Calculated properties

GaSe (space group P63/mmc), started as wurtzite
functional: PBE+D3(BJ)
E_form: -0.30 eV atom⁻¹
measured: GaSe (P-6m2): formation enthalpy = -159 kJ/mol, or -0.824 eV/atom (298 K)